Simulation summary

Cu2ZnSnO4 (space group P-3m1), -1.6% biaxial strain in the (0001) plane | DFT-PBEsol (remark: doubtful) | magnetic moment 0.07 Bohr magnetons per atom
orthorhombic Mn<sub>2</sub>Fe<sub>3</sub>Pd<sub>7</sub> (space group Fmmm) | DFT (LDA) (remark: not the ground state) | magnetic moment 1.55 Bohr magnetons per atom
orthorhombic CsScMn<sub>2</sub>F<sub>10</sub> (space group Pmma) | PBE+U | magnetic moment 0.57 Bohr magnetons per atom
MgNiFe4O8 (space group R3m), -1.6% biaxial strain in the (0001) plane | DFT (r2SCAN) (remark: not the ground state) | magnetic moment 1.57 Bohr magnetons per atom; vs measured: MgNiFe4O8 (alloy, Fd-3m): saturation moment per atom 0.2132 μB (nanostructure, 5 K, SQUID saturation magnetization)